Calculated properties

| Compound | Space group | System | Method | Remark | Result | measured |
|---|---|---|---|---|---|---|
| trigonal GaAlAs₂ | P3m1, #156 | - | PBE+D3(BJ) | - | theoretical direct gap Eg,dir 0.835 eV | - |
| monoclinic Co₃Pd | C2/m, #12 | +1.5% (001) biaxial strain, out-of-plane dimension fixed | MEAM (force field) | - | strain energy 10.94 meV per atom; average in-plane stress (tensile positive) 9.061 GPa | - |
| trigonal MgZnO₂ | P3m1, #156 | -0.5% uniaxial deformation along [11̄00] | DFT (PBE) | - | wavenumber of the lowest-lying optical phonon at the Brillouin zone centre (negative if imaginary) 129.3 cm-1; one-third of the trace of the high-frequency dielectric tensor 3.767 | - |
| cubic SrF₂ | - | +1.6% (110) biaxial strain, out-of-plane dimension fixed | PBE+D3(BJ) | - | electron effective mass m* 0.51 m_e | - |
| cubic Mo₂CoAl | F4̄3m, #216 | - | DFT (PBE) | - | V/N 14 Å3/atom | - |
| orthorhombic Ti₄Si₃Ge | Cmmm, #65 | [010]–[001] shear strain: +3.6% | PET-MAD-S 1.6 (machine-learned potential) | - | strain energy 0.721 meV per atom; shear stress σs 0.293 GPa | - |
| SiHfSe4 | Cmmm | - | DFT (PBEsol) | - | density of states N(E) averaged over approximately EF ± 0.2 eV 0.179 states/eV per atom | - |
| orthorhombic BaTiO₃ | - | - | DFT-LDA | - | electron effective mass m* 0.81 m_e | BaTiO3 (P4mm): electron mass 6.5 m_e |
| orthorhombic HfGe₂SiO₈ | Pmmm, #47 | +0.5% uniaxial deformation along [001] | DFT (PBEsol) | - | reciprocal of the direction-averaged inverse hole effective mass 1.776 m_e; strain energy 0.283 meV per atom; stress along the uniaxial loading direction (positive for tension) 2.342 GPa | - |
| tetragonal SrAl₂SnO₆ | P4/mmm, #123 | - | optB88-vdW | - | density of states N(E) averaged over approximately EF ± 0.2 eV 0.242 states/eV per atom | - |
| 1T-HfS₂ | - | [11̄00]–[0001] shear strain: +3.38% | LAK | - | reciprocal of the direction-averaged inverse hole effective mass 0.665 m_e | - |
| cubic IrSi₂ | Fm3̄m, #225 | - | DFT (PBEsol) | - | wavenumber of the lowest-lying optical phonon at the Brillouin zone centre (negative if imaginary) 268.1 cm-1 | - |
| ZnB4Ge | Pmmm | on the lattice of ZnB4Sn | DFT (PBEsol) | - | density of states N(E) averaged over approximately EF ± 0.2 eV 0.246 states/eV per atom | - |
| Sn₄S₅Se₃ | - | nanosheet, in-plane uniaxial ε = +0.5%, ⊥ shortest lattice translation | HSEsol | - | theoretical direct gap Eg,dir 1.741 eV | - |
| monoclinic Si₃Ge₈C | Pm, #6 | - | GFN1-xTB (tight binding) | - | VRH shear modulus G 32.57 GPa; Young's modulus E in the Hill approximation 86.25 GPa; polycrystalline Poisson's ratio ν (Hill average) 0.324; theoretical Vickers hardness (Hv, empirical model) 4.918 GPa; longitudinal wave velocity of the polycrystalline aggregate 5.334 km/s; speed of sound (shear waves, polycrystal) 2.721 km/s | - |
| monoclinic Al₃B₅N₄As₄ | Cm, #8 | - | PET-MAD-S 1.6 (machine-learned potential) | - | V/N 14 Å3/atom | - |
| CrF2 | P21/c | - | LAK | - | total magnetic moment per atom 1.3 μB per atom | - |
| gupeiite (Fe₃Si) | - | - | DFT (PBE) | - | total magnetic moment per atom 1.2 μB per atom | saturation moment per atom 1.15 μB (D0_3, polycrystal, 300 K, MPMS magnetometry) |
| CaF2-type PtAl₂ | - | - | WC | without LO-TO splitting | top zone-centre optical mode 298 cm-1 | - |
| monoclinic In₃GaN₄ | Pm, #6 | - | DFT (PBEsol) | - | volumetric mass density 6.788 g cm⁻³; average nearest-neighbor distance 2.049 Å; lattice parameter along the a axis 5.586 Å; unit cell dimension b 3.438 Å; unit-cell edge length c 5.989 Å; β angle of the conventional unit cell 90.10 degrees | - |
| orthorhombic RhIrO₄ | Cmmm, #65 | [100]–[001] shear strain: +3.38% | PET-OMat-S (machine-learned potential) | - | strain energy 4.354 meV per atom; shear stress σs 3.832 GPa | - |
| Cd2ZnTe3 | I-4m2 | -3% uniaxial strain along [001], other dimensions held | PET-OMAD-S+D3(BJ) (machine-learned potential) | - | wavenumber of the lowest-lying optical phonon at the Brillouin zone centre (negative if imaginary) 28.85 cm-1 | - |
| Pt2GeSi | P21/m | - | PET-OMat-S (machine-learned potential) | without LO-TO splitting | top zone-centre optical mode 375 cm-1 | - |
| monoclinic HfO2 | P21/c | - | MACE-MPA-0 (machine-learned potential) | - | formation energy -3.7 eV per atom | formation enthalpy -1144.7 kJ/mol (monoclinic, 298 K) |
| hexagonal InN | P6₃/mmc, #194 | - | GFN1-xTB (tight binding) | - | V/N 15 Å3/atom | InN (P63mc): volume 15.39 Å³/atom (diffraction) |
| tetragonal LiZn₃ | I4/mmm, #139 | lattice parameters set to LiCu₃ values | AM05 | - | density of states N(E) averaged over approximately EF ± 0.2 eV 0.210 states/eV per atom; average band velocity magnitude at EF 11.92 10⁵ m/s | - |
| cubic RuSi₂ | Fm3̄m, #225 | lattice parameters set to CoSi₂ values | MACE-MPA-0 (machine-learned potential) | - | elastic stiffness constant C11 195.6 GPa; elastic stiffness constant C12 285.9 GPa; elastic stiffness constant C44 -5.91 GPa | - |
| rhombohedral Ag₂TaNbO₆ | R3, #146 | +2% (0001) biaxial strain, out-of-plane dimension fixed | DFT (PBE) | - | theoretical band gap 2.1 eV | - |
| CuAu-ordered InGaP₂ | - | - | revPBE | - | theoretical direct gap Eg,dir 0.725 eV | Ga0.5In0.5P (alloy, F-43m): band gap 1.9 eV (298 K, direct, random alloy (disordered Ga/In)) |
| 8H-ZnS | - | at a pressure of 8 GPa | DFT-LDA | - | electron effective mass m* 0.19 m_e | ZnS (phase not stated) at ambient pressure: electron mass 0.27 m_e |
| wurtzite GaP | P6₃mc, #186 | +0.75% equibiaxial strain in (0001) | PET-OMAD-S (machine-learned potential) | - | strain energy 1.248 meV per atom; average in-plane stress (tensile positive) 1.312 GPa | - |
| monoclinic B₆P₅N | Cm, #8 | [100]–[010] shear strain: +1.5% | DFT (PBEsol) | - | theoretical band gap 1.1 eV | - |